{"compound": "tetragonal GaBa₅", "space_group": "#123", "method": "rVV10", "calculated bandgap [eV]": 0.00}
{"compound": "rhombohedral ZnHg₃Te₄", "space_group": "#160", "system": "(112̄0) face, 6.8 Å film", "method": "HISS", "calculated bandgap [eV]": 1.85}
{"compound": "hexagonal PtCaP", "space_group": "#187", "method": "HISS", "calculated bandgap [eV]": 0.00}
{"compound": "Rb3HCl2", "space_group": "P-3m1", "method": "HSE12", "calculated bandgap [eV]": 4.62}
{"compound": "trigonal PtRbCsC₂", "space_group": "#156", "system": "(112̄0) face, 5.5 Å film", "method": "HSE06", "calculated bandgap [eV]": 0.99}
{"compound": "GaCoGe", "system": "(110) film, about 10 Å thick (on the ordered crystal's own axes), with Mn for the outermost Co", "method": "PBEsol", "calculated bandgap [eV]": 0.00}
{"compound": "monoclinic HfY₂MgO₆", "space_group": "#14", "system": "(010) face, 11.3 Å film", "method": "HSE06", "calculated bandgap [eV]": 4.69}
{"compound": "tetragonal Ti₄HfC₂N₃", "space_group": "#107", "method": "r2SCAN", "calculated bandgap [eV]": 0.00}
{"compound": "monoclinic NbTa₂Se₆H₃", "space_group": "#8", "method": "HISS", "calculated bandgap [eV]": 2.48}
{"compound": "orthorhombic Ti₅C₄O", "space_group": "#71", "system": "(010) face, 8.5 Å film", "method": "BEEF-vdW", "calculated bandgap [eV]": 0.00}
{"compound": "hexagonal GaNiHf", "space_group": "#189", "system": "(101̄0) face, 5.9 Å film", "method": "PBEsol", "calculated bandgap [eV]": 0.00}
{"compound": "orthorhombic Pb₂MgSSe₂", "space_group": "#44", "system": "(010) face, 5.9 Å film", "method": "r2SCAN", "calculated bandgap [eV]": 1.48}
{"compound": "Sb2TeSe4", "space_group": "C2/m", "method": "HSE06+D3(BJ)", "calculated bandgap [eV]": 0.92}
{"compound": "monoclinic AuSbTe", "space_group": "#15", "system": "(110) face, 4.2 Å film", "method": "HSE12", "calculated bandgap [eV]": 1.26}
{"compound": "Sc3Ru2Co", "system": "(110) film, about 9 Å thick ({110} on the underlying cubic axes), with Ni for the outermost Co", "method": "HSE06", "calculated bandgap [eV]": 0.00}
{"compound": "tetragonal GaCuY₂", "space_group": "#123", "system": "(110) face, 7.3 Å film", "method": "HSE06", "calculated bandgap [eV]": 0.00}
{"compound": "hexagonal SrHOI", "space_group": "#186", "system": "(112̄0) face, 4.2 Å film", "method": "r2SCAN+D4", "calculated bandgap [eV]": 4.63}
{"compound": "tetragonal CoRh₂Sb", "system": "(100) face, 7.9 Å film", "method": "rVV10", "calculated bandgap [eV]": 0.00}
{"compound": "orthorhombic Ti₆CO₂", "space_group": "#58", "system": "(001) face, 13.3 Å film", "method": "HSE06", "calculated bandgap [eV]": 0.00}
{"compound": "monoclinic RhInF₆", "space_group": "#12", "method": "SCAN", "calculated bandgap [eV]": 2.34}
{"compound": "tetragonal PtRh₈", "space_group": "#139", "system": "(100) face, 8.1 Å film", "method": "HSE06", "calculated bandgap [eV]": 0.00}
{"compound": "rhombohedral GaInAg₂Ca₄", "space_group": "#166", "method": "HSE06", "calculated bandgap [eV]": 0.00}
{"compound": "In4GaAs5", "space_group": "I-4", "system": "(100) surface, 9.5 Å film", "method": "HSE06", "calculated bandgap [eV]": 1.27, "observed": "Ga0.2In0.8As (alloy, F-43m): band gap = 0.51 eV (film, 300 K, direct, epitaxial single crystal on (100) GaAs, n = 1e17 to 1e18 cm-3, electroreflectance)"}
{"compound": "rhombohedral Hf₂CSb", "space_group": "#166", "system": "(112̄0) face, 10.1 Å film", "method": "HSE06", "calculated bandgap [eV]": 0.00}
{"compound": "Sc4CNO2", "space_group": "I4/mmm", "method": "HSE06", "calculated bandgap [eV]": 0.00}
{"compound": "monoclinic Cs₂TeO₂F₄", "space_group": "#12", "system": "(010) face, 6.3 Å film", "method": "HSE06", "calculated bandgap [eV]": 5.23}
{"compound": "tetragonal PtCoFe₂", "space_group": "#119", "method": "HISS", "calculated bandgap [eV]": 0.00}
{"compound": "ThCr2Si2-type Ir₂GdSi₂", "system": "(100) face, 4.0 Å film", "method": "r2SCAN", "remark": "not the ground state", "calculated bandgap [eV]": 0.00}
{"compound": "tetragonal Sc₂MgSe₄", "space_group": "#111", "method": "RS-DDH", "calculated bandgap [eV]": 3.45, "observed": "Sc2MgSe4 (Fd-3m): optical gap = 2.3 eV (a weak edge, below a stronger one near 2.8 eV, at 295 K, from a Tauc plot of absorption, on a powder)"}
{"compound": "FeCo2Ga", "space_group": "Fm-3m", "system": "(110) surface, 8.0 Å film", "method": "HSE06", "calculated bandgap [eV]": 0.00, "observed": "bulk FeCo2Ga (Fm-3m): band gap = 0 eV (metallic, no gap)"}
{"compound": "tetragonal ZnCu₃Ni₄", "space_group": "#139", "system": "(100) face, 5.9 Å film", "method": "HISS", "calculated bandgap [eV]": 0.00}
{"compound": "tetragonal AuPd₂Fe", "space_group": "#123", "system": "(110) face, 5.9 Å film", "method": "PBEsol+DMFT", "calculated bandgap [eV]": 0.00}